First-principles data

Mn2 O14 P4 Si1 (space group C2/c) / r²SCAN+U / largest spin moment within a sphere 4.21 μB / mean spin splitting in the top 1 eV of filled states 0.007 eV / mean spin splitting in the bottom 1 eV of empty states 0.009 eV / best other order less best altermagnet 0.0 meV per magnetic atom
Ni1 O8 P2 Pb2 (space group P2$_1$/c) / r²SCAN+U / largest spin moment within a sphere 1.72 μB / best other order less best altermagnet -1.2 meV per magnetic atom
C1 Fe2 Si2 Y2 (space group C2/m) / r2SCAN / largest spin moment within a sphere 1.48 μB
K3 Sn2 Te6 U1 (space group C2/m) / r²SCAN+rVV10 / largest spin moment within a sphere 1.80 μB
Co2 In1 Nb2 (space group Cmmm) / r2SCAN / largest spin moment within a sphere 1.09 μB
Cr7 O24 P6 (space group P$\bar{1}$) / r²SCAN+U / largest spin moment within a sphere 3.13 μB
Mg2 Mo1 O6 Sc1 (space group P1) / r²SCAN+U / largest spin moment within a sphere 0.50 μB
K$_2$Fe$_2$O(C$_2$O$_4$)$_2$Cl$_2$·4H$_2$O (space group Fdd2) / r²SCAN+U+rVV10 / largest spin moment within a sphere 3.75 μB / mean spin splitting in the top 1 eV of filled states 0.008 eV / mean spin splitting in the bottom 1 eV of empty states 0.004 eV / best other order less best altermagnet 4.2 meV per magnetic atom
Cr1 S6 Ti3 (space group P$\bar{3}$1c) / r2SCAN / largest spin moment within a sphere 3.04 μB
TaV4Mn5 (space group P4/mmm) / r2SCAN / largest spin moment within a sphere 2.76 μB
NH$_4$CoPO$_4$·H$_2$O (space group Pnma) / r²SCAN+U+rVV10 / largest spin moment within a sphere 2.61 μB / best other order less best altermagnet 0.0 meV per magnetic atom
CaOsO3 (space group Pnma) / r2SCAN / largest spin moment within a sphere 0.94 μB / best other order less best altermagnet -2.0 meV per magnetic atom
CsCl-type MnHg (space group Pm$\bar{3}$m) / r2SCAN / largest spin moment within a sphere 4.25 μB [observed: ordered moment 3.9 μB (for Mn, neutron diffraction)]
Mn1 Ni2 Si1 (space group I$\bar{4}$m2) / r2SCAN / largest spin moment within a sphere 3.38 μB
wolframite-type FeVO$_4$ / r²SCAN+U / largest spin moment within a sphere 3.90 μB [observed: FeVO4 (P-1): ordered moment 4.51 μB (for Fe, the largest of three sites, along the ellipse's major axis, at 2 K, by neutron diffraction)]
α-CeAl3 (space group P63/mmc) / r2SCAN / largest spin moment within a sphere 0.87 μB [observed: ordered moment 0.3 μB (for Ce)]
Cr2 Ir1 Pt1 (space group Pmm2) / r2SCAN / largest spin moment within a sphere 2.82 μB
Co1 Ir6 Ti1 (space group P4/mmm) / r2SCAN / largest spin moment within a sphere 2.20 μB
Co1 Cs1 Li1 Se2 (space group I$\bar{4}$m2) / r²SCAN+rVV10 / largest spin moment within a sphere 2.33 μB
Li3 O4 Rh1 (space group C2/m) / r2SCAN / largest spin moment within a sphere 0.86 μB
Ruddlesden-Popper Sr$_3$Fe$_2$O$_6$ / r²SCAN+U / largest spin moment within a sphere 3.73 μB
Rb3Am(PO4)2 (space group P-3m1) / r2SCAN / largest spin moment within a sphere 5.44 μB
Fe2 O9 Se3 (space group P6$_3$/m) / r²SCAN+U / largest spin moment within a sphere 3.95 μB / mean spin splitting in the top 1 eV of filled states 0.020 eV / mean spin splitting in the bottom 1 eV of empty states 0.008 eV / best other order less best altermagnet 0.3 meV per magnetic atom
Cr2 Ir1 N1 (space group R3m) / r2SCAN / largest spin moment within a sphere 2.22 μB